Simulation summary

cesium hexaiodostannate(IV) double perovskite by DFT (LDA) → average volume per atom 38.8 Å³/atom; vs expt.: volume = 43.67 Å³/atom (293 K, diffraction)
Sb2OTe2, 2D form, biaxial strain ε∥ = -0.75% by DFT-PBE → electron effective mass 0.81 mₑ
Y2Ni8GaAl (space group Cmmm, no. 65), under biaxial strain of -0.5% in the (010) plane by DFT-PBEsol → near-Fermi-level density of states (DOS, window half-width ≈ 0.4 eV) 0.664 states/eV per atom, E_strain 0.609 meV/atom, average of the two in-plane principal stresses (tension taken as positive) -1.491 GPa
In5BN6 (space group P31m, no. 157) by DFT-r2SCAN → direction-averaged hole mass mh (harmonic mean) 0.178 mₑ, Voigt–Reuss–Hill shear modulus 71.75 GPa, Hill Young's modulus EH 187.6 GPa, elastic stiffness constant C11 258.5 GPa, elastic stiffness constant C12 119.5 GPa
V7ZnO12 (space group P-1, no. 2) by PBE+U → maximum site-projected spin moment 1.890 μB
AlB7N8 (space group Fmm2) by r2SCAN+D3(BJ) → average volume per atom 9.3 Å³/atom
HfV3O8 (space group Pm, no. 6) by DFT-PBE → formation energy from the elements -2.58 eV/atom
LiCuIBr (space group R3m, no. 160) by DFT-PBEsol (remark: doubtful) → direction-averaged hole mass mh (harmonic mean) 0.847 mₑ